Calculated properties

Cs2KNa3H4F2 [C2] was studied in DFT (PBEsol), where its formation energy equals -1.00 eV per atom. Within optB88-vdW, hexagonal close-packed Ir (+1.2% biaxial strain in the (11-20) plane) (remark: without LO-TO splitting) is found to have a highest zone-center phonon frequency of 171 cm⁻¹. Within DD-RSH-CAM, ordered Sc0.625Ga0.375N [P4mm] (on the lattice of Sc5Al3N8) is found to have a theoretical band gap of 1.64 eV. Within LAK, Mg2ZrRh4In [P4/mmm] is found to have a volume of 16.6 Å³ per atom. low-pressure Mg3BN3 (+1.5% biaxial strain in the (0001) plane, other dimensions held) was studied in DFT (PBEsol), where its lowest optical phonon at the zone centre (negative if imaginary) equals 50.75 cm⁻¹. Within revTPSS, AlIn3Sn2S2 [C2] (remark: doubtful: the gap is so narrow that the bands may be crossed or inverted) is found to have a theoretical band gap of 0.10 eV. Within DFT (PBEsol), Ti2InN MAX phase is found to have a lowest optical phonon at the zone centre (negative if imaginary) of 67.59 cm⁻¹. Within SevenNet-l3i5 (machine-learned potential), V3Zn [Cmmm] is found to have a formation energy of -0.01 eV per atom. TlAsF6 [R-3] (+1.5% biaxial strain in the (11-20) plane) was studied in PET-OMat-S (machine-learned potential), where its volume equals 17.2 Å³ per atom. Within LAK, Ba2SrWO6 [I4/m] (remark: doubtful: it includes the strain energy of another functional's geometry) is found to have a formation energy of -3.05 eV per atom. Within r2SCAN+rVV10, SnO [Pmn21] is found to have a lattice constant a of 3.303 Å, a lattice constant b of 5.765 Å, a density of 5.880 g/cm³, a mean distance to the nearest neighbour of 2.118 Å, a shortest distance from O to its first shell of neighbours of 2.118 Å and a longest distance from O to its first shell of neighbours of 2.127 Å. When SnO (tetragonal, PbO (red) type, P4/nmm) is measured, the density is 6.25 g/cm³. ZrTa2PdZn2 [I4mm] was studied in PET-MAD-S 1.6 (machine-learned potential), where its formation energy equals -0.08 eV per atom. YCd2SbO6 [R3] (on the lattice of YCd2AsO6) was studied in r2SCAN meta-GGA (remark: without LO-TO splitting), where its highest zone-center phonon frequency equals 799 cm⁻¹. Within HSE06 hybrid DFT, TaVIr2O8 [Immm] (+1% biaxial strain in the (001) plane) is found to have a net magnetic moment of 0.00 μB per atom. Within r2SCAN meta-GGA, CaLaPd2As2 [P-3m1] (remark: without LO-TO splitting) is found to have a highest zone-center phonon frequency of 222 cm⁻¹. Ba2As [I4/mmm] was studied in SevenNet-l3i5 (machine-learned potential), where its volume equals 39.1 Å³ per atom. Experimentally, it has a volume of 38.07 Å³/atom (diffraction). Within PBE0, InGaAl2P4 [Cm] (-3% biaxial strain in the (001) plane) is found to have a theoretical smallest direct gap of 3.059 eV. Within DFT (PBEsol), RbLiMgO2 [C2/m] is found to have a volume of 13.8 Å³ per atom. HfNb2Si2C5 [R3m] was studied in HSE06 hybrid DFT, where its volume equals 12.9 Å³ per atom. NaCaLuH6 [P-6] (at 2.5 GPa) was studied in Hartree-Fock, where its lowest optical phonon at the zone centre (negative if imaginary) equals 20.55 cm⁻¹. Within MACE-MPA-0 (machine-learned potential), Y2InSc3O6 [C2/m] is found to have a formation energy of -2.57 eV per atom. Within RPA@r2SCAN, TiNb2GaC3 [R3m] is found to have a formation energy of -0.12 eV per atom. YInSe3 [Cm] was studied in r2SCAN+D3(BJ), where its theoretical band gap equals 1.04 eV. Within r2SCAN meta-GGA, RbCrF6 [R-3] (-1.2% biaxial strain in the (0001) plane) is found to have a lowest optical phonon at the zone centre (negative if imaginary) of -427.3 cm⁻¹.